Computed values

[DFT-r2SCAN] B19 TiPt in Pmma: cell parameter a = 4.592 Å, unit-cell parameter b = 2.775 Å; vs experiment: a = 4.59 Å (powder, X-ray diffraction, on the paper's own axes)
[OFR2] A15-type V3Ge: cell parameter a = 4.717 Å; vs experiment: a = 4.77 Å (powder)
[vdW-DF3-opt2] rutile-type NiF2: cell parameter a = 4.655 Å, c lattice constant = 3.078 Å; vs experiment: a = 4.65, c = 3.08 Å (rutile)
[vdW-DF3-opt2] PbCl2-type ThS2 in Pnma: cell parameter a = 7.247 Å, unit-cell parameter b = 4.251 Å, c lattice constant = 8.626 Å; vs experiment: a = 7.267, b = 4.273, c = 8.615 Å (diffraction, on the paper's own axes)